DFT results

Calculations on GaHfTa (Ima2) with DFT (r2SCAN) yield a lattice constant a of 5.158 Å, a lattice constant b of 6.470 Å, a lattice constant c of 6.464 Å, a density of 13.21 g/cm³ and a mean distance to the nearest neighbour of 2.693 Å.

Calculations on Rb2CaBr2I2 (I4/mmm) with r²SCAN+D3(BJ) yield an energy of formation of -2.2 eV per atom.

Calculations on Y4AsP2Se (P2/m) with MACE-MPA-0 (machine-learned potential) (remark: without LO-TO splitting) yield a top optical phonon of 282 cm⁻¹.

Calculations on CuInMg (F-43m) with LAK yield an energy of formation of -0.1 eV per atom.

Calculations on InLa2Si (Fm-3m) with hybrid DFT (HSE06) yield a density of states within about 0.2 eV of the Fermi level of 0.672 states/eV per atom and a mean Fermi velocity of 4.847 10⁵ m/s.

Calculations on NNiSiSr (P4/nmm) (using the SrNiGeN cell parameters) with DFT (PBEsol) yield a resistivity from phonons at 300 K (in the basal plane) of 36.55 μΩ cm, a resistivity from phonons at 300 K (along c) of 145.1 μΩ cm, an electron-phonon coupling constant λ of 0.360 and an electrons' mean free path at 300 K of 5.504 nm.

Calculations on Co3Rh2Ta3 (Amm2) with TM yield an energy of formation of -0.3 eV per atom.

With DFT (PBEsol), we obtain for O6PbSnTi2 (R3m) a mean electron mass of 1.25 electron masses.

With DFT-LDA, we obtain for hcp rhenium a volume of 14 Å³ per atom. In the lab, it shows a volume of 14.71 Å³/atom (diffraction).

Calculations on AgAuIn2 (P4/mmm) (at 10 GPa) with r²SCAN+SOC yield a volume of 19 Å³ per atom.

Calculations on BaCdF6Sr (Imm2) with DFT (PBEsol) yield an energy of formation of -3.3 eV per atom.

Calculations on SiSe2F5 (C2/m) (+2.25% shear strain between [100] and [010]) with HSE06+D3(BJ) yield a calculated band gap of 0.0 eV.